Na4(CN)2(CN2) in I-42d; r²SCAN; volume 15.0 Å³ per atom
CaP4 in P21/c; r²SCAN; volume 23.2 Å³ per atom
LiCa2Pd3 in R-3m; r²SCAN; volume 18.6 Å³ per atom
lithium calcium phosphate (LiCaPO4) in P31c; r²SCAN; volume 11.6 Å³ per atom [experiment: volume 11.63 Å³/atom (diffraction)]
Mn5SiO12 in Cmmm; r²SCAN+U; volume 9.0 Å³ per atom
strontium amide (Sr(NH2)2) in P21/c; r²SCAN+rVV10; volume 11.3 Å³ per atom [experiment: Sr(NH2)2 (I41/amd): volume 11.58 Å³/atom (diffraction)]
magnesium silver antimonide (MgAgSb) in I-4c2; r²SCAN; volume 22.4 Å³ per atom [experiment: volume 22.27 Å³/atom (diffraction)]
Ge2Ta2O9 in R-3c; r²SCAN; volume 10.7 Å³ per atom
Mg2ReNi6H9 in P-31m; r²SCAN; volume 7.2 Å³ per atom
LaCu2Sn2 in P4/nmm; r²SCAN; volume 21.5 Å³ per atom [experiment: volume 20.94 Å³/atom (diffraction)]
NbMo6N4 in C2/m; r²SCAN; volume 11.8 Å³ per atom
Ga2SbAs in I-42d; r²SCAN+rVV10; volume 25.3 Å³ per atom